DFT results

When a 2D form of Mo$_2$SSe$_3$ (No. 10) (2L) is calculated with r2SCAN+D3(BJ), the mean distance to the nearest neighbour is 2.463 Å, the height between the outermost atoms is 9.730 Å and the mean spacing of the layers is 6.402 Å.
When a neutral Al-on-P antisite in Al3NPAs (Imm2) (30-atom cell) is calculated with PBEsol, the calculated widest gap near the Fermi level is 0.227 eV and the calculated gap between filled and empty levels is 0.059 eV.
When an ε-Ag$_3$Sn(100) slab (No. 59) (4.8 Å thick film) is calculated with r2SCAN+rVV10, the density of states within about 0.2 eV of the Fermi level is 0.475 states/eV per atom.
We ran RPBE on the (10-10) surface of wurtzite BP (P63mc) (11.1 Å film) and found that its ionization energy is 5.0 eV.
We ran LDA on antiperovskite Ca$_3$SnO (No. 221) and found that its bulk modulus is 66 GPa.
When a Cu3Ti-type Cu$_3$Sn(100) slab (8.5 Å thick film) is calculated with PBE (remark: doubtful: it includes the strain energy of another functional's geometry), the surface energy is 0.9 J/m2.
When Hf substituting for Ti in ZrTiSi4 (Amm2) (1 in 5) is calculated with PBEsol, the density of states within about 0.4 eV of the Fermi level is 0.272 states/eV per atom.
We ran PBE on a NaMnP(100) slab (No. 129) (3.8 Å thick film) and found that its density of states within about 0.2 eV of the Fermi level is 0.640 states/eV per atom, its spin polarisation near the Fermi level is -64.81 % and its largest spin moment on one atom is 2.608 μB.
When the neutral Cs vacancy in Cs$_2$PtC$_2$ (No. 164) (supercell size: 30 atoms, reference: pure elements) is calculated with PBE (remark: doubtful: it includes the strain energy of another functional's geometry), the formation energy is 1.3 eV.
We ran r2SCAN on a 2D form of BiVC$_2$ (No. 186) (3L) (remark: doubtful) and found that its work function is 5.9 eV.
When a Hf$_2$Au(110) slab (No. 139) (4.5 Å thick film) is calculated with PBEsol, the work function is 4.0 eV.
When Cd substituting for Ca in Ca2Cu6P5 (Fmmm) (1 in 4) is calculated with PET-OMat-S (machine-learned potential), the substitution energy is 3.3 eV.
We ran PBEsol on a neutral O vacancy (site 1 of 4) in HfNbTi2O8 (Cmm2) (24-atom cell) and found that its net spin moment of the cell is 1.895 μB and its largest spin moment on one atom is 0.371 μB.
When the (11-20) surface of CuPt-ordered Ga2PAs (R3m) (3.9 Å film) is calculated with PBE, the calculated band gap is 1.7 eV. In experiments on bulk Ga2PAs (alloy, F-43m), the band gap is 2.0 eV (300 K).
We ran r2SCAN+rVV10 on a Ta$_3$Mo$_3$N$_4$(110) slab (No. 99) (6.4 Å thick film) (remark: doubtful: it includes the strain energy of another functional's geometry) and found that its surface energy is 2.7 J/m2.
We ran LDA on the (11-20) surface of Ti3NbN4 (R-3m) (4.5 Å film) and found that its mean distance to the nearest neighbour is 2.036 Å, its distance between the film's outermost nuclei is 2.962 Å and its shortest distance between two atoms is 1.968 Å.
When a neutral Cu interstitial in GaAlN2 (P3m1) (under +2% of biaxial strain in the (0001) plane, 32-atom cell, from the pure elements) is calculated with LDA (remark: doubtful: it includes the strain energy of another functional's geometry), the formation energy is 5.1 eV.
We ran PBEsol on CdHgS2 (Cm) and found that its formation energy is -0.4 eV/atom.
We ran PBE on a 2D form of Si$_4$H (chlorine replacing the outermost hydrogen) and found that its ionization energy is 5.7 eV.
When an Al$_2$Cu(100) slab (No. 12) (6.7 Å thick film) is calculated with r2SCAN, the work function is 4.3 eV.
When scandium oxide (No. 167) is calculated with r2SCAN, the volume is 12 Å³/atom. In the lab, Sc2O3 (Ia-3) shows a volume of 11.96 Å³/atom (diffraction).
When a sheet of W2MoReS8 (Pm) (2 layers) is calculated with rev-vdW-DF2, the density of states within about 0.2 eV of the Fermi level is 0.497 states/eV per atom.
When a substitutional Ge impurity at the Al site (next to 2 Ir and 6 Rh) in IrRh$_2$Al$_3$ (No. 12) (1-in-12 replacement) is calculated with PBE, the density of states within about 0.4 eV of the Fermi level is 0.352 states/eV per atom.
When EuZn$_3$ (No. 225) is calculated with PBEsol, the volume is 18 Å³/atom.
We ran PBE on a substitutional Se impurity at the P site in Ga$_4$PAs$_2$Sb (No. 156) (1-in-4 replacement) (remark: doubtful: it includes the strain energy of another functional's geometry) and found that its substitution energy is 0.1 eV.
When a neutral Si vacancy in CaMgSi (Pnma) (24-atom cell, from the pure elements) is calculated with r2SCAN (remark: doubtful: it includes the strain energy of another functional's geometry), the formation energy is 2.6 eV.
We ran PBE+D3 on SnGe (No. 156) and found that its calculated band gap is 0.0 eV.
We ran PBE on Cl substituting for Se in ZnGeCSe (R3m) (1 in 7) and found that its substitution energy is -0.3 eV.
We ran PBE on a FeNiB$_2$(010) slab (No. 38) (4.4 Å thick film) and found that its mean distance to the nearest neighbour is 1.932 Å, its distance between the film's outermost nuclei is 2.925 Å and its shortest distance between two atoms is 1.743 Å.
When a substitutional Se impurity at the As site (next to 4 Ga) in InGa$_2$As$_3$ (No. 8) (+0.8% biaxial strain in the (10-10) plane (cubic {211}), 1 in 12 substituted) is calculated with PBEsol (remark: doubtful), the substitution energy is 0.0 eV.
We ran PBEsol on the (11-20) surface of Pb2CGe (R3m) (8.2 Å film) and found that its calculated band gap is 0.0 eV.
We ran PBEsol on LiPt$_3$CdZn$_3$ (No. 115) and found that its density of states within about 0.4 eV of the Fermi level is 0.330 states/eV per atom.